Simulation summary

According to HSE06 hybrid DFT, BaNb₂O₆ (barium metaniobate) (Pbam, #55) has a calculated bandgap of 4.1 eV. As measured, BaNb2O6 (C2221) has a band gap of 3.77 eV (powder, diffuse reflectance). According to HSE06 hybrid DFT, KHoS₂ (R3̄m, #166) (remark: 4f levels left out) has a calculated bandgap of 3.2 eV. At the HSE06 hybrid DFT level, reidite (ZrSiO4) (I41/a) shows a calculated bandgap of 6.0 eV. In the lab, ZrSiO4 (phase not stated) shows a band gap of 6.5 eV. According to HSE06+D3, Ge₃N₄ (germanium nitride) (R3̄m, #166) has a calculated bandgap of 3.8 eV. At the HSE06 hybrid DFT level, HfGeO₄ (hafnium germanate) (I4₁/a, #88) shows a calculated bandgap of 6.2 eV. According to PBE0, RbZnTiOF₅ (Imma, #74) has a calculated bandgap of 5.8 eV. According to r2SCAN+U, Mn6Ti5Ge7O30 (P-1) has a calculated bandgap of 2.6 eV. At the DD-RSH-CAM with spin-orbit coupling level, ordered Mg₀.₁₂₅Cd₀.₈₇₅Te (F4̄3m, #216) shows a calculated bandgap of 1.9 eV.